First-principles data

compound & space group & case & measured & functional & remark & result \\
\hline
In2Sn7 & P-31m & (10-10) surface, 19.7 Å film & - & HSEsol & doubtful & mean density of states in a window of roughly ±0.2 eV centred on E$_F$ 0.471 states/eV per atom \\
tetragonal Bi$_2$O$_2$Se (bismuth oxyselenide) & I4/mmm, #139 & Zn on the Bi site, 1 in 10 & - & r2SCAN & - & largest on-site spin moment 0.199 μB \\
monoclinic N$_3$O$_2$Zr$_8$ & C2/m, #12 & - & - & SevenNet-l3i5 (machine-learned potential) & without LO-TO splitting & highest Γ-point phonon frequency 555 1/cm \\
tetragonal Hf$_3$N$_7$Ti$_4$ & I4mm, #107 & - & - & HSE12s & - & mean density of states in a window of roughly ±0.4 eV centred on E$_F$ 0.318 states/eV per atom \\
monoclinic Gd$_2$O$_4$Zn & C2/m, #12 & neutral missing Gd atom (site 2 of 2), 28-atom cell & - & PBEsol & - & average outward displacement of the defect's nearest neighbors 0.192 Å; maximum host-atom displacement 0.554 Å \\
orthorhombic Ge$_8$ScY$_3$ & C222, #21 & - & - & r2SCAN & - & V/N 21.2 Å³ per atom \\
HfSeTe & C2/m & - & - & rVV10 & - & mean density of states in a window of roughly ±0.2 eV centred on E$_F$ 0.121 states/eV per atom \\
Sr3Ga3N5 & P-1 & S substituting for N (site 2 of 5), 1 in 20 & - & r2SCAN & - & a-axis length 6.008 Å; b lattice parameter 7.297 Å; c-axis length 8.781 Å; average of the 2 shortest interatomic distances from the doping site 2.355 Å; relative change in volume per atom 3.472 % \\
In4Se3S & P2/m & sheet, 1 layer & - & HSE06+D3 & - & calculated minimum direct band gap 2.489 eV \\
orthorhombic SiC (silicon carbide) & Amm2, #38 & - & SiC (R3m): volume = 10.36 Å³/atom (diffraction) & r2SCAN+rVV10 & - & V/N 10.9 Å³ per atom \\
kotulskite (PdTe) & P63/mmc & Mg substituting for Pd, 1 in 16 & - & optB88-vdW & doubtful: it includes the strain energy of another functional's geometry & substitution energy -0.65 eV \\
tetragonal AuBr$_4$Cl$_2$Cs$_2$Cu & I4/mmm, #139 & - & - & r2SCAN & - & conduction-band effective mass 0.31 m_0 \\
Hf8C3N4 & C2/m & Zr substituting for Hf (next to 1 C and 4 N), 1 in 16 & - & r2SCAN & - & substitution energy -0.09 eV \\
Hf4CN & I41md & (110) surface, 5.3 Å film & - & PBEsol & - & mean density of states in a window of roughly ±0.2 eV centred on E$_F$ 0.854 states/eV per atom \\
tetragonal As$_2$In$_4$PSb & P$\bar{4}$2m, #111 & neutral Sb-on-As antisite defect, 32-atom cell, from the pure elements & - & PBEsol & - & defect formation energy 0.31 eV \\
trigonal C$_4$Si$_2$TaTi$_5$ & P$\bar{3}$m1, #164 & neutral missing Ta atom, 48-atom cell & - & HISS & - & mean density of states in a window of roughly ±0.4 eV centred on E$_F$ 0.241 states/eV per atom \\